Computed values

(011) GeN₄Sr₄ surface (No. 15) | r2SCAN (remark: perhaps lowered by a distortion) | surface energy 0.72 J/m²
Hf12Pb5B6Bi4 (P-62m) | r2SCAN (remark: the magnetic order is undecided) | largest atomic moment 0.07 μB | magnetisation 0.01 T | size of the spin polarisation at Fermi level 14 %
Bi7CuNi3AsO24 (Cmme) | r2SCAN+U | formation energy -1.06 eV per atom
Al₂BRu₂Sr (No. 123) | r2SCAN | computed band gap 0.00 eV
Cd₅Hg₄S₅Se₄ (No. 21) | r2SCAN+rVV10 | formation energy -0.51 eV per atom
CsH₃SSe (No. 11) | HSE06 | computed least direct gap 3.93 eV | computed band gap with spin-orbit coupling 3.83 eV | density 2.62 g/cm³ | energy above competing phases 9 meV/atom
Cs3Al2SbTe3 (C2) | HSE06+D3 | volume 39.1 Å³ per atom
CsLu2CuTeSe3 (Cmcm) | r2SCAN+rVV10 | shear modulus 30 GPa | Young's modulus 74 GPa
half-Heusler NiSnZr (No. 216) | r2SCAN+rVV10 | volume 18.9 Å³ per atom; vs observed: volume 18.91 Å³/atom (diffraction)
Y2Hf3N6 (C2/m), (10-1) surface | r2SCAN | surface energy 1.22 J/m²
Ba₆Cu₆La₃O₂₅Ta₃ (No. 65), neutral point defect V_O, O-rich chemical potentials | r2SCAN | formation energy 0.29 eV
(101̄0) Rh₂Y surface (No. 194) | r2SCAN (remark: on (10−10), next to Rh and Y) | barrier to splitting adsorbed N2 in r2SCAN 1.47 eV | transition-state energy for splitting N2 in r2SCAN -0.12 eV | energy of N2's fragments side by side in r2SCAN -0.73 eV
La₆O₈Te₅Th₂ (No. 139), face: (1 0 3) | r2SCAN | share of the equilibrium shape on its main form of face 85 % | flatness of the equilibrium shape 10.56 | elongation of the equilibrium shape 1 | share of the equilibrium shape on {103} 0.0 %
B₁₄Li₃Ti₆ (No. 166) | r2SCAN | mean surface energy of the equilibrium shape 0.89 J/m² | share of the equilibrium shape on its main form of face 81 % | flatness of the equilibrium shape 8.83 | elongation of the equilibrium shape 1
Cu₂KPS₄ (No. 154) | HSE06 | magnetic moment 0.00 μB per atom
ThCoSi3 (I4mm), (100) surface, no spin | r2SCAN | work function 3.89 eV
(21̄1̄4) BiLi₃O₆Zn₂ surface (No. 151) | r2SCAN+rVV10 | ionization energy 5.65 eV
ClLaTe (No. 62), point defect S_Cl | r2SCAN+rVV10, against HSE06's band edges | dopant acceptor level above the valence-band top 0.22 eV | defect's deepest level, from the nearer band edge 0.22 eV
(210) BiRh₄Sc₃Te₃Ti surface (No. 215) | r2SCAN+rVV10 (remark: may be polar) | surface energy 1.53 J/m²
(0001) Li₅Si₂ surface (No. 166) | RPBE (remark: on (0001), N next to Li, H to Li and Si) | barrier to splitting gaseous NH3 in RPBE 0.43 eV | barrier to splitting adsorbed NH3 in RPBE 0.97 eV | transition-state energy for splitting NH3 in RPBE 0.43 eV | energy of NH3's fragments side by side in RPBE -0.93 eV
C₃Pt₂V₄ (No. 164) | r2SCAN | formation energy -0.57 eV per atom
AgCuMgSiTe₄ (No. 82) | HSE06 | computed band gap 1.72 eV
NiO₃V (No. 2) | r2SCAN+U | formation energy -1.98 eV per atom
CuVWO6 (R3) | r2SCAN+U | shear modulus 25 GPa | Young's modulus 69 GPa
Ba₂BiO₆V (No. 36) | r2SCANh | volume 18.8 Å³ per atom
BeAl2SiO6 (Cmce) | r2SCAN | density 3.65 g/cm³ | energy above competing phases 39 meV/atom | cohesive energy 6.40 eV/atom
O₆Pb₂Te (No. 149) | r2SCAN+rVV10 | volume 15.1 Å³ per atom
CsBiHf2S6 (C2/m) | r2SCAN+rVV10 | shear modulus 14 GPa | Young's modulus 36 GPa
CuNbO₃ (No. 12), point defect N_O | derived from HSE06, and from the study of a defect (r2SCAN, against HSE06's band edges, with one trapped carrier's self-interaction removed) | distance of the dopant's acceptor level from the nearer band edge 0.42 eV
NiRuW₂ (No. 63) | r2SCAN | volume 13.9 Å³ per atom
A15 BiNb₃, point defect Oᵢ | r2SCAN (remark: in a cell of 16 atoms) | binding energy of one added O atom 2.73 eV | volume that one added O atom takes up 10.1 Å³
Nb4Mo2C5 (C2/m) | r2SCAN | formation energy -0.44 eV per atom